* tetragonal indium sulfide (In2S3) (I4_1md): GGA-PBEsol atomic volume 30.1 Å3/atom; vs experimental value: In2S3 (R-3c): volume = 21.83 Å³/atom (diffraction)
* trigonal SrAlSnH (P3m1): HSE atomic volume 22.4 Å3/atom
* scheelite calcium tungstate, -1% uniaxial strain along [001]: MACE-MPA-0 (machine-learned potential) atomic volume 13.6 Å3/atom; vs experimental value: unstrained CaWO4 (I41/a): volume = 13.03 Å³/atom (diffraction)
* SnSiGe4N8 (Pm): HSEsol+SOC atomic volume 12.4 Å3/atom
* rhombohedral Pt3Au5 (R-3m): GGA-PBEsol (remark: doubtful: two programs disagree under PBEsol) atomic volume 16.2 Å3/atom
* tetragonal LaYH4 (P4/mmm), 1 + 1 superlattice: GGA-PBEsol atomic volume 12.9 Å3/atom
* tetragonal Ti4SnGeAs2Te4 (I-42m): r²SCAN+D3(BJ) atomic volume 20.1 Å3/atom
* orthorhombic Hf2TiRu3Fe3Sn3 (Imm2): r²SCAN atomic volume 15.2 Å3/atom
* orthorhombic Mg3Hf2ZrNi6 (Immm): PET-OMat-S (machine-learned potential) atomic volume 15.0 Å3/atom
* orthorhombic Ni2PdInSn2 (Imma): r²SCAN atomic volume 18.2 Å3/atom
* orthorhombic Ta2NbV3Mn6 (Cmmm), +1% biaxial strain in the (010) plane: r²SCAN atomic volume 13.1 Å3/atom
* tetragonal ScAgCr2O8 (I-4m2), at 7.5 GPa: PET-OMat-S (machine-learned potential) atomic volume 12.0 Å3/atom
* cubic NiCo (Pm-3m): r²SCAN+rVV10 atomic volume 10.9 Å3/atom
* MgZnS2 (R3m), -3% biaxial strain in the (0001) plane: AM05 atomic volume 20.2 Å3/atom
* hexagonal YAu2Al3 (P6/mmm): GGA-PBEsol atomic volume 18.3 Å3/atom
* marcasite-type ruthenium dinitride, at 3 GPa: r²SCAN-L atomic volume 9.0 Å3/atom
* tetragonal Ba3In2Zn (P4/mmm): r²SCAN atomic volume 37.1 Å3/atom
* trigonal RbIrS2 (P-3m1): r²SCAN atomic volume 21.5 Å3/atom
* SnGe7 (I-42m): GGA-PBEsol atomic volume 24.2 Å3/atom
* rhombohedral Sc2InAlN4 (R-3m): MS1 atomic volume 11.1 Å3/atom
* orthorhombic Ti2BiAs3 (Fmm2): PET-MAD-S 1.6 (machine-learned potential) atomic volume 19.0 Å3/atom
* monoclinic TiPt2Se5Te (Cm), at 1.5 GPa: r²SCAN+D3(BJ) atomic volume 22.3 Å3/atom
* hexagonal Lu4C2SSe (P-6m2): HSE atomic volume 18.3 Å3/atom
* tetragonal NbCu (P4/mmm): HSE atomic volume 14.9 Å3/atom